First-principles data

According to MACE-MPA-0 (machine-learned potential), SnVAsO6 (P312) (remark: not the ground state; without LO-TO splitting) has a highest phonon wavenumber at q = 0 (without LO–TO splitting) of 566 cm-1.
According to HSE, Ca2PtInN (P4/mmm) (remark: without LO-TO splitting) has a highest phonon wavenumber at q = 0 (without LO–TO splitting) of 521 cm-1.
According to HSE, MgHf2Au3 (P4/mmm) (at 5 GPa) (remark: without LO-TO splitting) has a highest phonon wavenumber at q = 0 (without LO–TO splitting) of 255 cm-1.
At the GGA-PBEsol level, MgCd3Zn2Se6 (P3m1) (remark: without LO-TO splitting) shows a highest phonon wavenumber at q = 0 (without LO–TO splitting) of 306 cm-1.
At the rev-vdW-DF2 level, HfSnSe2Te2 (P-3m1) (remark: without LO-TO splitting) shows a highest phonon wavenumber at q = 0 (without LO–TO splitting) of 232 cm-1.
According to GGA-PBEsol, Ir2RhCu (Pmm2) (remark: without LO-TO splitting) has a highest phonon wavenumber at q = 0 (without LO–TO splitting) of 237 cm-1.
At the r²SCAN level, TaVPt6 (Cmmm) ((001) biaxial strain, ε = +2.4%) (remark: without LO-TO splitting) shows a highest phonon wavenumber at q = 0 (without LO–TO splitting) of 191 cm-1.
In experiments on unstrained NiMoO4 (P2/c), the highest zone-centre phonon is 852 cm⁻¹ (polycrystal, 295 K, Raman spectroscopy). At the r²SCAN level, wolframite-type NiMoO4 (P2/c) (+2.4% uniaxial strain along [100]) (remark: not the ground state; without LO-TO splitting) shows a highest phonon wavenumber at q = 0 (without LO–TO splitting) of 832 cm-1.
According to r²SCAN, CuPt-ordered InAlP2 (R3m) ((0001) biaxial strain, ε = -1%) (remark: without LO-TO splitting) has a highest phonon wavenumber at q = 0 (without LO–TO splitting) of 426 cm-1.
At the HSE level, K2VI3F (Immm) (remark: without LO-TO splitting) shows a highest phonon wavenumber at q = 0 (without LO–TO splitting) of 321 cm-1.
At the r²SCAN level, CsKBr2 (R-3m) (remark: without LO-TO splitting) shows a highest phonon wavenumber at q = 0 (without LO–TO splitting) of 118 cm-1.
According to PET-OMAD-S (machine-learned potential), RuW2C2N (Amm2) (remark: without LO-TO splitting) has a highest phonon wavenumber at q = 0 (without LO–TO splitting) of 709 cm-1.